{"formula": "trigonal WAl2O6", "sg": "P-31m", "xc": "PET-OMat-S (machine-learned potential)", "V/N [A^3/atom]": 9.7}
{"formula": "tetragonal PdRu4Si5", "sg": "P4/mmm", "xc": "r²SCAN", "V/N [A^3/atom]": 12.7}
{"formula": "cubic AuBa2As", "sg": "Fm-3m", "xc": "HSE", "V/N [A^3/atom]": 31.9}
{"formula": "tetragonal InZn2HfLi2", "sg": "I4/mmm", "xc": "HISS", "V/N [A^3/atom]": 17.0}
{"formula": "SrB2PtO6", "sg": "R-3", "case": "at 6 GPa", "xc": "PET-MAD-S 1.6 (machine-learned potential)", "V/N [A^3/atom]": 11.0}
{"formula": "monoclinic ZnHg2Cd2Se5", "sg": "Cm", "case": "+1.5% (001) biaxial strain", "xc": "GGA-PBEsol", "V/N [A^3/atom]": 27.4}
{"formula": "trigonal Al5InAs3P3", "sg": "P3m1", "case": "-3% (0001) biaxial strain", "xc": "HSE", "V/N [A^3/atom]": 21.5}
{"formula": "hexagonal TiAg", "sg": "P-6m2", "xc": "EAM (force field)", "V/N [A^3/atom]": 17.6, "experiment": "TiAg (P4/mmm): volume = 17.17 Å³/atom (diffraction)"}
{"formula": "tetragonal PbSrSe2", "sg": "P4/mmm", "xc": "r²SCAN", "V/N [A^3/atom]": 30.2}
{"formula": "monoclinic Ti3TaNb4Si4", "sg": "C2/m", "xc": "PET-OMat-S (machine-learned potential)", "V/N [A^3/atom]": 16.1}
{"formula": "body-centered cubic elemental lithium", "case": "-1.2% [001] uniaxial strain", "xc": "HSE", "V/N [A^3/atom]": 20.8, "experiment": "unstrained Li (Im-3m): volume = 21.63 Å³/atom (293 K, diffraction)"}
{"formula": "TaNi6In", "sg": "P4/mmm", "xc": "HISS", "V/N [A^3/atom]": 12.1}
{"formula": "tetragonal Ga2MgTe4", "sg": "I-4", "xc": "PET-OMat-S (machine-learned potential)", "V/N [A^3/atom]": 33.5}
{"formula": "pyrite-type platinum dinitride", "case": "+2.4% (001) biaxial strain", "xc": "PET-MAD-S 1.6 (machine-learned potential)", "V/N [A^3/atom]": 9.8}
{"formula": "monoclinic BiSbSeTe2", "sg": "P2/m", "case": "-1.5% [010] uniaxial strain", "xc": "HSE06+D3(BJ)", "V/N [A^3/atom]": 29.5}
{"formula": "HfSb2", "sg": "P4/nmm", "xc": "r²SCAN", "V/N [A^3/atom]": 24.2, "experiment": "HfSb2 (Pnnm): volume = 24.00 Å³/atom (diffraction)"}